With GGA-PBEsol, we obtain for ScCu2 (I4/mmm, tetragonal) (under 15 GPa) a DOS within ~0.2 eV of EF of 0.361 states/eV per atom, a mean carrier speed at the Fermi energy of 5.191 10⁵ m/s and a temperature of fusion (T_fus) of 1533 K. When ScCu2 (I4/mmm) at ambient pressure is measured, the melting point is 1263 K. With PBE+U, we obtain for NiBiAsO5 (P-1, triclinic) a magnetic moment of 0.0 μB/atom. Calculations on CoAg (P-6m2, hexagonal) with GGA-PBE yield a magnetic moment of 0.9 μB/atom. Calculations on ordered Ga0.6Al0.4As (I-4m2, tetragonal) with GGA-PBE (remark: doubtful) yield a direction-averaged optical dielectric constant of 12.87 and a static refractive index n(0) averaged over directions of 3.588. Measurements on Ga0.6Al0.4As (alloy, F-43m) find a refractive index of 4.1 (at 457.9 nm). With GLLB-SC, we obtain for ordered Zn0.75Hg0.25Te (P-43m, cubic) (under 2 GPa) a calculated E_gap of 1.5 eV. With GGA-PBE, we obtain for Ho11Mn4Pb9 (Cmmm, orthorhombic) a formation energy per atom of -0.2 eV atom⁻¹. With revPBE, we obtain for ordered In0.5Ga0.5As (Aem2, orthorhombic) an atomic volume of 28 A^3/atom. Calculations on SnCP2H5I3 (Amm2, orthorhombic) with GGA-PBE yield a hole effective mass (harmonic mean over directions) of 0.846 mₑ. Calculations on cubic BaTiO3 ((001) biaxial strain, ε = +1.2%) with SCAN yield a calculated direct band gap of 2.223 eV. In experiments on unstrained BaTiO3 (Pm-3m), the band gap is 3.41 eV (thermal gap from high-temperature equilibrium conductivity (above 600 C), conductivity minimum vs PO2). With GGA-PBE, we obtain for CaCu2O2 (I41/amd, tetragonal) ((001) biaxial strain, ε = +1%) an atomic volume of 14 A^3/atom. Calculations on ordered SnS0.75Se0.25 (Imm2, orthorhombic) with rev-vdW-DF2 yield a maximum distance from S to its first-shell neighbors of 2.942 angstrom. With MEAM (force field), we obtain for MnFe2Ni3 (P4/mmm, tetragonal) ((001) biaxial strain, ε = +0.8%) a ΔE vs. the undeformed cell of 1.390 meV per atom and an average in-plane normal stress (+ tensile, − compressive) of 2.367 GPa. With HSEsol, we obtain for alpha-quartz SiO2 ((0001) biaxial strain, ε = -3%) a calculated E_gap of 7.7 eV. Experimentally, unstrained SiO2 (quartz, P3121) has a band gap of 9.0 eV (approximate). With revPBE, we obtain for Be3In (P-6m2, hexagonal) (at the lattice parameters of Be3Al) a DOS within ~0.2 eV of EF of 0.251 states/eV per atom and a mean carrier speed at the Fermi energy of 9.767 10⁵ m/s. With GGA-PBEsol, we obtain for InVO4 (I41/amd, tetragonal) (at the lattice parameters of LuVO4) a direction-averaged optical dielectric constant of 4.885, a static refractive index n(0) averaged over directions of 2.210 and a birefringence (ne − no) of 0.136. With PBE+D4, we obtain for a two-dimensional (2D) nanosheet of GaTe (remark: without LO-TO splitting) a highest optical phonon frequency at Γ of 285 cm⁻¹. Calculations on Al3As2Sb (P3m1, trigonal) with SevenNet-l3i5 (machine-learned potential) yield a wavenumber of the lowest-lying optical phonon at the Brillouin zone centre (negative if imaginary) of 56.80 cm⁻¹. With LDA, we obtain for ceria (CeO2) a formation energy per atom of -3.8 eV atom⁻¹. Measurements on it find a formation enthalpy of -1088.7 kJ/mol (298 K). With GGA-PBEsol, we obtain for CeTi (R-3m, rhombohedral) a DOS within ~0.2 eV of EF of 2.535 states/eV per atom and a mean carrier speed at the Fermi energy of 2.412 10⁵ m/s. With GGA-PBEsol, we obtain for ordered GeS0.2Se0.4Te0.4 (Cm, monoclinic) a conduction-band effective mass of 0.12 mₑ. Calculations on rock-salt ZnS with GGA-PBE (remark: doubtful) yield a DOS within ~0.2 eV of EF of 0.113 states/eV per atom. With HSE03, we obtain for rock-salt PbTe (Fm-3m, cubic) a calculated E_gap of 0.9 eV. Experimentally, PbTe (Fm-3m) has a band gap of 0.31 eV (direct). Calculations on Fe2IrNi (P4/mmm, tetragonal) with GGA-PBEsol (remark: doubtful: it includes the strain energy of another functional's geometry) yield a formation energy per atom of 0.1 eV atom⁻¹. Calculations on ordered Sn0.5Si0.5O2 (C2, monoclinic) with SevenNet-l3i5 (machine-learned potential) (remark: without LO-TO splitting) yield a highest optical phonon frequency at Γ of 1120 cm⁻¹.